Q: What does PBEsol give for Fe2Pt (C2/m)?
A: The net spin moment is 1.90 μB per atom.

Task: estimate the HSE06 result for NbAu2Co (P4/mmm) (on the lattice of NbIr2Co).
Answer: net spin moment 0.57 μB per atom

Q: What does LDA give for RaCrS2 (P4/nmm) (spins alternating (110) planes)?
A: The net spin moment is 0.00 μB per atom.

Task: estimate the OFR2 result for Ti3Fe3CN5 (P3m1).
Answer: net spin moment 0.53 μB per atom

Q: What does WC give for Mn2CoMg (F-43m) (remark: not the ground state)?
A: The net spin moment is 1.77 μB per atom.

Task: estimate the r2SCAN-L result for UAu2 (Cmmm) (+3% biaxial strain in the (001) plane, other dimensions held).
Answer: net spin moment 0.00 μB per atom

Q: What does PBEsol give for ZnCdMnNbO6 (P1) (spins alternating (001) planes)?
A: The net spin moment is 0.00 μB per atom.

Q: What does HISS give for L21 MnPd2In (+3% biaxial strain in the (001) plane, other dimensions held)?
A: The net spin moment is 1.19 μB per atom.

Q: What does HSE03 give for TiTa2VS8 (P2/m) (on the lattice of HfTa2VS8)?
A: The net spin moment is 0.12 μB per atom.

Q: What does LDA give for CoCuAl (Imma)?
A: The net spin moment is 0.27 μB per atom.

Q: What does PBEsol+SOC give for BeMn2Se2Te (P3m1) (remark: not the ground state)?
A: The net spin moment is 1.66 μB per atom.

Task: estimate the r2SCAN result for Ba2MnP2O8 (C2/m) (-0.8% biaxial strain in the (001) plane).
Answer: net spin moment 0.38 μB per atom

Q: What does PBEsol give for LiMnAs (P4/nmm) (-0.5% biaxial strain in the (100) plane)?
A: The net spin moment is 0.00 μB per atom.

Task: estimate the r2SCAN result for FeNi6 (R-3m).
Answer: net spin moment 1.02 μB per atom

Task: estimate the PBEsol result for V2Fe (P-3m1) (on the lattice of V2Ru).
Answer: net spin moment 0.04 μB per atom

Q: What does PBEsol give for KNdO2 (R-3m) (on the lattice of RbNdO2)?
A: The net spin moment is 0.75 μB per atom.

Q: What does r2SCAN+rVV10 give for V3Ti2Se7Te3 (P3m1) (on the lattice of Hf3Ti2Se7Te3)?
A: The net spin moment is 0.23 μB per atom.

Q: What does HSE06 give for Mo4GaTe4Se4 (F-43m) (-1.5% biaxial strain in the (001) plane)?
A: The net spin moment is 0.08 μB per atom.

Task: estimate the PBEsol+SOC result for CoFe (P-3m1) (remark: not the ground state).
Answer: net spin moment 2.04 μB per atom
Experiment gives CoFe (ordered CsCl type, Pm-3m) a saturation moment per atom of 2.5 μB (298 K, atomically ordered, approximate value).

Task: estimate the r2SCAN result for SrRh2O6 (P-31m).
Answer: net spin moment 0.44 μB per atom

Q: What does HSE06 give for Fe7Ni2 (P-3m1) (+2.4% biaxial strain in the (0001) plane)?
A: The net spin moment is 2.48 μB per atom.

Task: estimate the vdW-DF2 result for SrVS3 (Pm-3m) (on the lattice of SrSiS3).
Answer: net spin moment 0.22 μB per atom

Task: estimate the PBEsol result for CoPd3 (R-3m).
Answer: net spin moment 0.72 μB per atom
Measurements on CoPd3 (phase not stated) find a saturation moment per atom of 0.85 μB (extrapolated to 0 K and infinite field, magnetic induction).

Task: estimate the PBEsol result for CoNi2Ge (P4/mmm) (on the lattice of CoNi2Sn).
Answer: net spin moment 0.29 μB per atom

Task: estimate the HSE06 result for CrRh2Ni9 (P4/mmm).
Answer: net spin moment 1.10 μB per atom

Task: estimate the r2SCAN result for L21 Co2FeAl.
Answer: net spin moment 1.27 μB per atom
In the lab, it shows a saturation moment per atom of 1.38 μB (at 4.2 or 5 K).

Task: estimate the r2SCAN+rVV10 result for CoCu11 (C2/m).
Answer: net spin moment 0.16 μB per atom

Q: What does WC give for UCo2Ge2 (I4/mmm) (+2.4% biaxial strain in the (001) plane) (remark: doubtful: the cells may be in different spin or electronic states, so their differences needn't come from the stated change)?
A: The net spin moment is 0.33 μB per atom.

Task: estimate the PBEsol result for Fe2Rh3Ge (P-3m1).
Answer: net spin moment 1.26 μB per atom

Task: estimate the HISS result for MnAlGe (manganese aluminum germanide) (Pmmn) (spins 90° spiral).
Answer: net spin moment 0.00 μB per atom
Measurements on MnAlGe (P4/nmm) find a net moment of 0.567 μB/atom (extrapolated to 0 K, by magnetisation measurements, on a single crystal).

Q: What does PBEsol give for Mn2SeTe (P3m1) (remark: not the ground state)?
A: The net spin moment is 2.45 μB per atom.

Task: estimate the PBEsol result for MnAu5Al (P4/mmm).
Answer: net spin moment 0.00 μB per atom